{"compound": "LiAgIn₂S₄", "space_group": "I4̄, #82", "method": "r²SCANh", "calculated bandgap [eV]": 2.4}
{"compound": "MnSiTe2", "space_group": "Pmn21", "method": "r²SCAN+rVV10", "highest magnetic moment on any atom [μ_B]": 4.10, "Js [T]": 0.00, "abs(P(EF)) [%]": 0.0, "magnetic energy difference ΔE = E_other − EFM (lowest-energy other order) [meV per magnetic atom]": -420}
{"compound": "sodium silanide", "space_group": "Pnma, #62", "method": "r²SCAN", "enthalpy of formation [eV per atom]": -0.1}
{"compound": "MnCuAs", "space_group": "P-62m", "method": "GGA-PBE", "enthalpy of formation [eV per atom]": 0.0}
{"compound": "Mo4TcGeB2", "space_group": "I4/mcm", "method": "r²SCAN", "theoretical density [g/cm³]": 9.44, "cohesive energy of the solid [eV per atom]": 5.92, "electronic density of states at the Fermi level N(EF) [per eV per atom]": 0.698}
{"compound": "lithium bifluoride", "space_group": "R3̄m, #166", "method": "GGA-PBE", "average volume per atom [Å³ per atom]": 9}
{"compound": "N-phase sodium niobate", "method": "r²SCANh", "average volume per atom [Å³ per atom]": 12, "observed": "volume = 11.93 Å³/atom (84 K, diffraction)"}
{"compound": "Ba3PtC2", "space_group": "R-3", "method": "HSE", "calculated bandgap [eV]": 0.0}